HfNiSi (space group Pnma) | DFT-r2SCAN | theoretical density 10.18 g/cc | energy relative to competing phases -44 meV atom⁻¹ | cohesive energy 6.14 eV/atom | DOS at the Fermi level 0.12 per eV per atom
Sr4Zr3O10 (space group I4/mmm) | DFT-r2SCAN | magnetic moment per atom 0.00 μ_B/atom
Cu2Al6O5(BO3)4 (space group Cm) | DFT-HSE06 | calculated VBM–CBM gap 4.13 eV
MnCu2Ag (space group Fm-3m) | DFT-r2SCAN | bulk modulus 122 GPa
Y3Cu2 (space group P4/mbm), reaction: uptake_H2 | the RPA on a reaction (on r2SCAN's orbitals) | −ΔE_RPA for H2 uptake 2.42 eV per molecule
GdAlO3 perovskite (space group Pnma) | DFT-r2SCAN | G 123 GPa | elastic modulus 307 GPa [experimental value: shear modulus = 120 GPa (perovskite, isotropic aggregate value)]
MnIn4 (space group Im-3m) | DFT-r2SCAN | bulk modulus 53 GPa
orthorhombic BeSiN2 (space group Pna21) | r2SCAN+rVV10 | bulk modulus 238 GPa
Fe7Ni3 (space group C2/m) | PBEsol+DMFT at 600 K with a fixed double counting, paramagnetic | DMFT bandgap Eg in the PM phase 0.0 eV | max. local √⟨m_z²⟩ (DMFT) 2.57 Bohr magnetons | DMFT local moment m_loc on long timescales 2.22 Bohr magnetons
TmNiSn (space group Pnma), (100) slab, spin-paired calculation | DFT-r2SCAN | electron work function 2.76 eV
CaIrO3-type Fe2O3 | r2SCAN+U | mean atomic volume 9.6 Å³ per atom [experimental value: Fe2O3 (R-3c): volume = 10.06 Å³/atom (diffraction)]
Ba3MoN4 (space group Pbca) | HSE06, with r2SCAN's spin-orbit correction | calculated absorber band gap in the cell 2.80 eV